Computed values

When VY3O6 [R-3] is calculated with Boltzmann equation in r2SCAN+U (remark: without scattering by spins), the κL,max/κL,min at 300 K from the r²SCAN+U phonon BTE is 1.06, the κ_lat along the lowest-conductivity axis (T = 300 K, BTE, r²SCAN+U) is 4.34 W/m·K and the average κ_lat (r2SCAN+U, 300 K) is 4.50 W/m·K.

When Li3Cr(PO4)2 [C2/m] is calculated with Boltzmann equation in r2SCAN+U (remark: without scattering by spins), the κL,max/κL,min at 300 K from the r²SCAN+U phonon BTE is 1.87, the κ_lat along the lowest-conductivity axis (T = 300 K, BTE, r²SCAN+U) is 3.55 W/m·K, the r2SCAN+U BTE lattice thermal conductivity κ_lat at 300 K, averaged over x, y and z is 5.25 W/m·K and the κl,avg at T = 300 K and grain size d = 20 nm from r²SCAN+U is 2.9 W/m·K.

We ran Boltzmann equation in r2SCAN+U on CoNaO2 [Pna2_1] (remark: without scattering by spins) and found that its κL,max/κL,min at 300 K from the r²SCAN+U phonon BTE is 1.59, its κ_lat along the lowest-conductivity axis (T = 300 K, BTE, r²SCAN+U) is 2.82 W/m·K, its r2SCAN+U BTE lattice thermal conductivity κ_lat at 300 K, averaged over x, y and z is 3.48 W/m·K and its κl,avg at T = 300 K and grain size d = 20 nm from r²SCAN+U is 2.2 W/m·K. Measurements on CoNaO2 (R-3m) find a thermal conductivity of 37 W/(m K) (in the basal plane, 300 K).

We ran Boltzmann equation in r2SCAN+U on fingerite (V6Cu11O26) (remark: without scattering by spins) and found that its κL,max/κL,min at 300 K from the r²SCAN+U phonon BTE is 1.71, its κ_lat along the lowest-conductivity axis (T = 300 K, BTE, r²SCAN+U) is 1.42 W/m·K, its r2SCAN+U BTE lattice thermal conductivity κ_lat at 300 K, averaged over x, y and z is 1.94 W/m·K and its κl,avg at T = 300 K and grain size d = 50 nm from r²SCAN+U is 1.5 W/m·K.

We ran Boltzmann equation in r2SCAN+U on SnMnGeO6 [P4_2nm] (remark: without scattering by spins) and found that its κL,max/κL,min at 300 K from the r²SCAN+U phonon BTE is 1.25, its κ_lat along the lowest-conductivity axis (T = 300 K, BTE, r²SCAN+U) is 21.20 W/m·K and its average κ_lat (r2SCAN+U, 300 K) is 23.0 W/m·K.

When Ni4MgO8 [R-3m] is calculated with Boltzmann equation in r2SCAN+U (remark: without scattering by spins), the κL,max/κL,min at 300 K from the r²SCAN+U phonon BTE is 4.59, the κ_lat along the lowest-conductivity axis (T = 300 K, BTE, r²SCAN+U) is 9.68 W/m·K and the average κ_lat (r2SCAN+U, 300 K) is 32.86 W/m·K.

We ran Boltzmann equation in r2SCAN+U on CrCoB2O6 [C2/c] (remark: without scattering by spins) and found that its κL,max/κL,min at 300 K from the r²SCAN+U phonon BTE is 1.37, its κ_lat along the lowest-conductivity axis (T = 300 K, BTE, r²SCAN+U) is 29.70 W/m·K and its average κ_lat (r2SCAN+U, 300 K) is 34.4 W/m·K.

We ran Boltzmann equation in r2SCAN+U on VHfO3 [Pna2_1] (remark: without scattering by spins) and found that its κL,max/κL,min at 300 K from the r²SCAN+U phonon BTE is 1.24, its κ_lat along the lowest-conductivity axis (T = 300 K, BTE, r²SCAN+U) is 9.02 W/m·K and its average κ_lat (r2SCAN+U, 300 K) is 10.4 W/m·K.

When CoMg15O16 [P4/mmm] is calculated with Boltzmann equation in r2SCAN+U (remark: without scattering by spins), the κL,max/κL,min at 300 K from the r²SCAN+U phonon BTE is 1.09, the κ_lat along the lowest-conductivity axis (T = 300 K, BTE, r²SCAN+U) is 34.64 W/m·K and the average κ_lat (r2SCAN+U, 300 K) is 35.7 W/m·K.

When La7Mo7O30 [P-1] is calculated with Boltzmann equation in r2SCAN+U (remark: without scattering by spins), the κL,max/κL,min at 300 K from the r²SCAN+U phonon BTE is 1.30, the κ_lat along the lowest-conductivity axis (T = 300 K, BTE, r²SCAN+U) is 1.64 W/m·K and the average κ_lat (r2SCAN+U, 300 K) is 1.88 W/m·K.

We ran Boltzmann equation in r2SCAN+U on Nb2Co4O9 [P-3c1] (remark: without scattering by spins) and found that its κL,max/κL,min at 300 K from the r²SCAN+U phonon BTE is 1.03, its κ_lat along the lowest-conductivity axis (T = 300 K, BTE, r²SCAN+U) is 4.35 W/m·K and its average κ_lat (r2SCAN+U, 300 K) is 4.44 W/m·K.

When PtCu2Y2Sr2BaO10 [Cm] is calculated with Boltzmann equation in r2SCAN+U (remark: without scattering by spins), the κL,max/κL,min at 300 K from the r²SCAN+U phonon BTE is 1.49, the κ_lat along the lowest-conductivity axis (T = 300 K, BTE, r²SCAN+U) is 1.74 W/m·K and the average κ_lat (r2SCAN+U, 300 K) is 2.29 W/m·K.